Simulation summary

tetragonal Ag$_2$CuSc (P4mm) was studied in r2SCAN+SOC, where its DOS near E$_F$ (about ±0.2 eV) equals 0.418 states/eV per atom and its mean Fermi speed equals 5.737 10⁵ m/s.
orthorhombic Pd$_4$SiGe$_3$ (Pmm2) was studied in HSE06 (remark: doubtful), where its DOS near E$_F$ (about ±0.2 eV) equals 0.342 states/eV per atom.
HfCr2SiC4 (P3m1) was studied in r2SCAN, where its DOS near E$_F$ (about ±0.2 eV) equals 0.392 states/eV per atom.
tetragonal In$_3$Zr (I4/mmm) was studied in HSE06, where its DOS near E$_F$ (about ±0.2 eV) equals 0.303 states/eV per atom and its mean Fermi speed equals 7.545 10⁵ m/s.
Within HSE06, rhombohedral GaZn$_2$Ag (R3m) (shear strain of +3.38% between the [1$\bar{1}$00] and [11$\bar{2}$0] directions) is found to have a DOS near E$_F$ (about ±0.2 eV) of 0.274 states/eV per atom, a mean Fermi speed of 10.16 10⁵ m/s, an elastic strain energy of 1.247 meV per atom and a shear stress σ$_s$ of 0.473 GPa.
Within HSE12s, L12 Pd$_3$Pt is found to have a DOS near E$_F$ (about ±0.2 eV) of 1.221 states/eV per atom and a mean Fermi speed of 3.325 10⁵ m/s.
Within WC, cubic Al$_3$Cu (Pm$\bar{3}$m) is found to have a DOS near E$_F$ (about ±0.2 eV) of 0.356 states/eV per atom and a mean Fermi speed of 12.11 10⁵ m/s.
Within HSE06, CoCuAl (I4mm) (-3.6% uniaxial strain along [110]) is found to have a DOS near E$_F$ (about ±0.2 eV) of 0.295 states/eV per atom and a mean Fermi speed of 6.719 10⁵ m/s.
Within SCAN+rVV10, rhombohedral TiHf$_2$CN (R3m) is found to have a DOS near E$_F$ (about ±0.2 eV) of 0.625 states/eV per atom.
trigonal AlAg$_2$Lu$_3$ (P$\bar{3}$m1) (lattice fixed to that of Y$_3$Ag$_2$Al) was studied in LAK, where its DOS near E$_F$ (about ±0.2 eV) equals 0.617 states/eV per atom.
Within WC, orthorhombic Mo$_3$TaW$_2$ (Cmm2) is found to have a DOS near E$_F$ (about ±0.2 eV) of 0.472 states/eV per atom.
rhombohedral Al$_2$CuBa (R$\bar{3}$m) (lattice fixed to that of BaPtAl$_2$) was studied in r2SCAN, where its DOS near E$_F$ (about ±0.2 eV) equals 0.732 states/eV per atom, its mean Fermi speed equals 4.285 10⁵ m/s, its polarization-averaged intraband plasma energy equals 4.565 eV, its (ρλ)_avg over directions equals 13.72 10⁻¹⁶ Ω m², its ρλ perpendicular to the c-axis equals 12.44 10⁻¹⁶ Ω m² and its c-axis resistivity–mean free path product equals 17.28 10⁻¹⁶ Ω m².
tetragonal Cu$_2$SrBa (P4/mmm) was studied in HSE06, where its DOS near E$_F$ (about ±0.2 eV) equals 0.609 states/eV per atom and its mean Fermi speed equals 4.937 10⁵ m/s.
FeCo2Ga (Fm-3m) (+1.6% biaxial strain in the (001) plane) was studied in HSE06, where its DOS near E$_F$ (about ±0.2 eV) equals 0.572 states/eV per atom, its spin polarization P close to the Fermi level equals -57.58 %, its maximum atom-resolved spin moment equals 3.264 Bohr magnetons, its elastic strain energy equals 3.202 meV per atom and its half-trace of the in-plane stress tensor (compression negative) equals 3.800 GPa.
tetragonal Al$_4$NiSi (P4/mmm) (lattice fixed to that of PtAl$_4$Si) was studied in HSE06, where its DOS near E$_F$ (about ±0.2 eV) equals 0.221 states/eV per atom.
Within PBEsol, Ti2Bi (I4/mmm) is found to have a DOS near E$_F$ (about ±0.2 eV) of 1.217 states/eV per atom.
Within LDA, monoclinic CdNi$_4$Sb (C2/m) (remark: doubtful) is found to have a DOS near E$_F$ (about ±0.2 eV) of 0.723 states/eV per atom.
Sc3GaN (P63/mmc) was studied in SOGGA, where its DOS near E$_F$ (about ±0.2 eV) equals 0.880 states/eV per atom.
orthorhombic Ag$_3$Sb (Pmmn) (+2.25% equibiaxial strain in (010), other strain components zero) was studied in r2SCAN+SOC, where its DOS near E$_F$ (about ±0.2 eV) equals 0.192 states/eV per atom, its elastic strain energy equals 10.24 meV per atom and its half-trace of the in-plane stress tensor (compression negative) equals 3.515 GPa.
orthorhombic GePb$_3$C$_3$Sn (Amm2) was studied in HISS, where its DOS near E$_F$ (about ±0.2 eV) equals 0.052 states/eV per atom, its Hill-averaged shear modulus G$_H$ equals 53.26 GPa, its Young's modulus (Voigt–Reuss–Hill average) equals 134.1 GPa, its ν$_H$ equals 0.259, its polycrystalline longitudinal sound velocity equals 4.321 km/s and its polycrystalline transverse sound velocity equals 2.465 km/s.
Within HISS, Pd2InHf (P4/mmm) (on the lattice of Pd2InAl) is found to have a DOS near E$_F$ (about ±0.2 eV) of 0.391 states/eV per atom and a mean Fermi speed of 6.666 10⁵ m/s.
monoclinic RuMo$_3$ (P2/m) (lattice fixed to that of Mo$_3$Ag) was studied in optB88-vdW, where its DOS near E$_F$ (about ±0.2 eV) equals 1.215 states/eV per atom and its mean Fermi speed equals 3.749 10⁵ m/s.
tetragonal Zn$_2$Ag$_2$Eu (I4/mmm) was studied in r2SCAN, where its DOS near E$_F$ (about ±0.2 eV) equals 0.711 states/eV per atom, its spin polarization P close to the Fermi level equals 37.59 % and its maximum atom-resolved spin moment equals 6.927 Bohr magnetons.
hexagonal Pt$_2$B (P6$_3$/mmc) ((0001)-plane biaxial strain: +1.5%) was studied in r2SCAN+SOC, where its DOS near E$_F$ (about ±0.2 eV) equals 0.530 states/eV per atom, its elastic strain energy equals 5.778 meV per atom and its half-trace of the in-plane stress tensor (compression negative) equals 4.720 GPa.
When InPd2Mn (Fm-3m) is measured, the ordered moment is 4.3 μB (powder, for Mn, neutron diffraction). Heusler InPd$_2$Mn was studied in rMS-RPBEl, where its DOS near E$_F$ (about ±0.2 eV) equals 0.435 states/eV per atom, its mean Fermi speed equals 8.025 10⁵ m/s, its spin polarization P close to the Fermi level equals -17.57 % and its maximum atom-resolved spin moment equals 4.146 Bohr magnetons.
Within LDA, orthorhombic tin monoselenide (Fmm2) (under 3 GPa pressure) is found to have a DOS near E$_F$ (about ±0.2 eV) of 0.179 states/eV per atom and a mean Fermi speed of 4.854 10⁵ m/s.
Within r2SCAN+SOC, SrPdCu2 (R-3m) (on the lattice of SrAgCu2) (remark: doubtful) is found to have a DOS near E$_F$ (about ±0.2 eV) of 0.373 states/eV per atom.
Zr2Co2Ag (Immm) (on the lattice of Zr2Co2Cu) was studied in PBEsol, where its DOS near E$_F$ (about ±0.2 eV) equals 0.857 states/eV per atom.
tetragonal Cu$_8$Co (I4/mmm) (lattice fixed to that of CoNi$_8$) was studied in HSE06, where its DOS near E$_F$ (about ±0.2 eV) equals 0.228 states/eV per atom, its spin polarization P close to the Fermi level equals -3.63 % and its maximum atom-resolved spin moment equals 1.958 Bohr magnetons.
Within PBEsol, orthorhombic PdY$_2$Si (Amm2) is found to have a DOS near E$_F$ (about ±0.2 eV) of 0.599 states/eV per atom, a mean Fermi speed of 2.960 10⁵ m/s, a Hill-averaged shear modulus G$_H$ of 37.51 GPa, a Young's modulus (Voigt–Reuss–Hill average) of 98.60 GPa, a polarization-averaged intraband plasma energy of 2.533 eV and a (ρλ)_avg over directions of 27.48 10⁻¹⁶ Ω m².
Within AM05, cubic Y$_3$SiC (Pm$\bar{3}$m) is found to have a DOS near E$_F$ (about ±0.2 eV) of 0.410 states/eV per atom.
Within PBEsol, orthorhombic Ag$_2$Ca (Imma) ((010)-plane biaxial strain: -1.5%) is found to have a DOS near E$_F$ (about ±0.2 eV) of 0.381 states/eV per atom, an elastic strain energy of 4.075 meV per atom and a half-trace of the in-plane stress tensor (compression negative) of -2.084 GPa.